TlSnBi (R3m) / OFR2 (remark: doubtful: it includes the strain energy of another functional's geometry) / formation energy from the elements: 0.0 eV per atom
monoclinic CoFe₂Se₄ (C2/m) / vdW-DF2 (remark: doubtful) / formation energy from the elements: -0.2 eV per atom
tetragonal HfZr₄Zn (P4/mmm) / LDA / formation energy from the elements: -0.1 eV per atom
rhombohedral CaNiSi₂ (R-3m) / PET-OMat-S (machine-learned potential) / formation energy from the elements: -0.6 eV per atom
c-Na₃SbS₄ / PBEsol / formation energy from the elements: -0.8 eV per atom
rhombohedral La₄ZnAg₂In (R-3m) / PBEsol / formation energy from the elements: -0.3 eV per atom
tetragonal Pt₄NiCd (P4/mmm) / HSE06 (remark: doubtful: it includes the strain energy of another functional's geometry) / formation energy from the elements: -0.3 eV per atom
Sn3Ge3Se5Te (P3m1) / SCAN+rVV10 / formation energy from the elements: -0.3 eV per atom
Pd7Cu2 (C2/m) / RPA@r2SCAN / formation energy from the elements: -0.1 eV per atom
rhombohedral Na₂InBiI₆ (R3) / PET-OMat-S (machine-learned potential) / formation energy from the elements: -0.9 eV per atom
rutile-type WO₂ / rMS-RPBEl / formation energy from the elements: -1.6 eV per atom [measured: WO2 (P21/c): formation enthalpy = -589.6 kJ/mol, or -2.037 eV/atom (298 K, Kubaschewski thermochemical tables)]
monoclinic Ir₃CuAl₄ (P2/m) / LDA (remark: doubtful: it includes the strain energy of another functional's geometry) / formation energy from the elements: -0.7 eV per atom